Compound	Symmetry	Theory	Result	observed
SrPu4O12	C2/m	DFT-r2SCAN	minimum Pu–O interatomic distance 1.84 Å; minimum Sr–O interatomic distance 2.57 Å	-
BaAu2Al2	I4/mmm	DFT-r2SCAN	average partial charge on barium by Bader partitioning 1.32 e; average partial charge on gold by Bader partitioning -2.25 e; average partial charge on aluminum by Bader partitioning 1.59 e	-
In3Te3I	Pnma	r2SCAN+rVV10	mean atomic volume 36.4 Å³ per atom	volume = 35.72 Å³/atom (diffraction)
TiPd4Cu5	P-1	DFT-r2SCAN	average Bader volume of Ti 9.3 Å^3; average Bader volume of Pd 16.2 Å^3; average Bader volume of Cu 11.7 Å^3	-
Fe6AlGe	P4/mmm	DFT-r2SCAN	intraband plasma frequency 5.64 eV; rms electron group velocity at EF 5.34 ×10⁵ m/s; ρ·λ 10.0 ×10⁻¹⁶ Ω m²; plasma frequency along the direction where it is lowest 5.41 eV; maximum plasma energy ħω_p 5.75 eV; resistivity–mean free path product along the best axis 9.11 ×10⁻¹⁶ Ω m²	-
La2NiCu3Si4	P-4m2	DFT-r2SCAN	theoretical energy band gap 0.00 eV	-
Ba3Bi2ThO9	P-3m1	DFT-r2SCAN	Ba 5d projected DOS at the Fermi level (states/eV per Ba atom) 0.00; Bi 6s projected DOS at the Fermi level (states/eV per Bi atom) 0.050; Bi 6p projected DOS at the Fermi level (states/eV per Bi atom) 0.007; Th 6d projected DOS at the Fermi level (states/eV per Th atom) 0.008; Th 5f projected DOS at the Fermi level (states/eV per Th atom) 0.017; O 2p projected DOS at the Fermi level (states/eV per O atom) 0.025	-
La2ZnGe3	Pmm2	DFT-r2SCAN	zz component of the Zn electric-field-gradient tensor in its principal axis system 0.53 ×10²¹ V/m²; asymmetry parameter η of the Zn EFG tensor 0.03; unsigned quadrupole coupling constant (QCC) of Zn 1.58 MHz; highest zero-field quadrupole resonance frequency of the Zn nuclei 0.473 MHz	-
CaCu4ZnGa2	R-3m	DFT-r2SCAN	interband ε2 at 3 eV 7.7; interband ε2 at 5 eV 4.5	-
Ca2PtSn3	Cm	DFT-r2SCAN	modulus of elasticity in shear 24.3 GPa; Young's modulus (Y) 64.2 GPa; Poisson's ratio 0.32; ρ_calc 6.93 g/cc; incompressibility K 59.5 GPa; universal elastic anisotropy (AU) 0.53	-
BaPd2AsP	I4/mmm	DFT-r2SCAN	average Bader volume of Ba 24.1 Å^3; average Bader volume of Pd 19.4 Å^3; average Bader volume of As 21.6 Å^3; average Bader volume of P 18.2 Å^3	-
Sc4ZrCu	P4/mmm	DFT-r2SCAN	interband ε2 at 0.5 eV 77; interband ε2 at 0.75 eV 55; interband ε2 at 1 eV 43; interband ε2 at 1.25 eV 27; interband ε2 at 1.5 eV 18; interband ε2 at 2 eV 12	-
Ni5Pt	Amm2	DFT-r2SCAN	intraband plasma frequency 5.63 eV; rms electron group velocity at EF 3.40 ×10⁵ m/s; ρ·λ 7.33 ×10⁻¹⁶ Ω m²; plasma frequency along the direction where it is lowest 5.08 eV; maximum plasma energy ħω_p 6.32 eV; resistivity–mean free path product along the best axis 5.48 ×10⁻¹⁶ Ω m²	-
CaPtGaSn	C2/m	DFT-r2SCAN	ε1 at 633 nm 0.04; Im(ε) at 633 nm 17	-
BaCaTaN3	Cmcm	DFT-r2SCAN	barium 5p occupation number per atom 5.9; centre of gravity of the occupied Ba 5p states with respect to the top of the valence band -12.90 eV; tantalum 5d occupation number per atom 2.8; centre of gravity of the occupied Ta 5d states with respect to the top of the valence band -3.07 eV; nitrogen 2p occupation number per atom 4.4; centre of gravity of the occupied N 2p states with respect to the top of the valence band -2.01 eV	-
orthorhombic CoTe2	Pnnm	DFT-r2SCAN	(ρλ)_max (worst transport axis) 36.6 ×10⁻¹⁶ Ω m²; transport spin polarization 100 %	-
RhAu2Zn8	C2/m	DFT-r2SCAN	ε1 at 633 nm -17; Im(ε) at 633 nm 16	-
LaRh5	Imma	DFT-r2SCAN	interband ε2 at 0.5 eV 148; interband ε2 at 0.75 eV 84; interband ε2 at 1 eV 57; interband ε2 at 1.25 eV 46; interband ε2 at 1.5 eV 40; interband ε2 at 2 eV 30	-
Ca5Cu	Pmma	DFT-r2SCAN	zz component of the Cu electric-field-gradient tensor in its principal axis system -1.46 ×10²¹ V/m²; asymmetry parameter η of the Cu EFG tensor 0.78; unsigned quadrupole coupling constant (QCC) of Cu 7.74 MHz; highest zero-field quadrupole resonance frequency of the Cu nuclei 4.24 MHz	-
MgCoCrS4	Imma	DFT-r2SCAN	zz component of the Mg electric-field-gradient tensor in its principal axis system 0.098 ×10²¹ V/m²; asymmetry parameter η of the Mg EFG tensor 0.28; unsigned quadrupole coupling constant (QCC) of Mg 0.474 MHz; highest zero-field quadrupole resonance frequency of the Mg nuclei 0.140 MHz; zz component of the Co electric-field-gradient tensor in its principal axis system -1.37 ×10²¹ V/m²; asymmetry parameter η of the Co EFG tensor 0.35	-
Ba2Zn17	R-3m	DFT-r2SCAN	mean imaginary part of the interband dielectric function from 800 to 2500 nm 62	-
SrCrThN4	P21/m	r2SCAN shifted to the HSE06 gap	photon energy at which the direct absorption coefficient reaches 1 μm⁻¹ 2.94 eV; theoretical absorption onset energy minus bandgap 0.23 eV; photon energy at which the direct absorption coefficient reaches 10 μm⁻¹ 3.14 eV; linear absorption coefficient (direct transitions, 589 nm) 0.00 per μm; ideal solar cell efficiency η (thickness L = 0.5 μm, direct absorption) 4.8 %	-
Sc6ZnBi2	P-62m	DFT-r2SCAN	average Bader volume of Sc 15.3 Å^3; average Bader volume of Zn 36.0 Å^3; average Bader volume of Bi 43.1 Å^3	-
Zr2AgGa2	P4/mbm	DFT-r2SCAN	gallium 4p occupation number per atom 2.5; gallium 4p band centre (filled states only, Fermi level at zero) -2.83 eV	-